First-principles data

Within r²SCAN, tetragonal thorium rhodium arsenide ThRhAs (P4/nmm, tetragonal) is found to have a mass density of 10.04 g/cm^3 and a mean nearest-neighbour (NN) spacing of 2.692 Å.

AgAl2Se4 (P-42m) was studied in HSE06, where its atomic volume equals 25.6 Å^3/atom.

Nb10Ge7 (P-31m) was studied in r²SCAN, where its compression modulus equals 186 GPa.

Within PET-MAD-S 1.6 (machine-learned potential), Nb2VN3 (R32) (+2.4% uniaxial strain along [1-100]) is found to have a strain energy of 8.540 meV per atom and an applied uniaxial stress (σ > 0 for tension) of 11.01 GPa.

hexagonal Y-Ru-Al-Sn compound YRu3AlSn (P63/mmc, hexagonal) ((0001) in-plane biaxial strain of +2.4%) was studied in PBEsol, where its density of states within about 0.4 eV of the Fermi energy equals 1.113 states/eV per atom, its strain energy equals 14.79 meV per atom and its average of the two in-plane principal stresses (tension taken as positive) equals 5.520 GPa.

Within HSE03, FeO (I4/mmm) (remark: not the ground state) is found to have a magnetic moment of 0.00 μB/atom.

Within HSE06, trigonal cesium sodium cadmium antimonide CsNaCd2Sb2 (P-3m1, trigonal) (uniaxial strain ε = -3% along [1-100]) is found to have a calculated VBM–CBM gap of 0.51 eV.

monoclinic Sn2Si4GeC (Pm, monoclinic) (+3.38% shear, axes [001] and [010]) was studied in r²SCAN, where its density of states within about 0.2 eV of the Fermi energy equals 0.083 states/eV per atom, its strain energy equals 4.044 meV per atom and its shearing stress (τ) equals 1.835 GPa.

tetragonal indium gallium phosphide In3GaP4 (I-42m, tetragonal) was studied in LDA, where its calculated direct gap Eg,dir equals 0.601 eV. When In0.75Ga0.25P (P63mc) is measured, the band gap is 1.6 eV (nanostructure, 10 K, photoluminescence assigned to band-to-band emission).

tetragonal mercury cadmium sulfide Hg2Cd5S7 (I-4m2, tetragonal) was studied in HSE06, where its CBM effective mass equals 0.14 m₀.

Within LMBJ, tetragonal magnesium manganese selenide MgMnSe2 (P-4m2, tetragonal) (under 3 GPa pressure) is found to have a magnetic moment of 1.25 μB/atom.

Within HSE06, trigonal strontium lead telluride SrPb2Te3 (P-3m1, trigonal) is found to have an atomic volume of 35.7 Å^3/atom.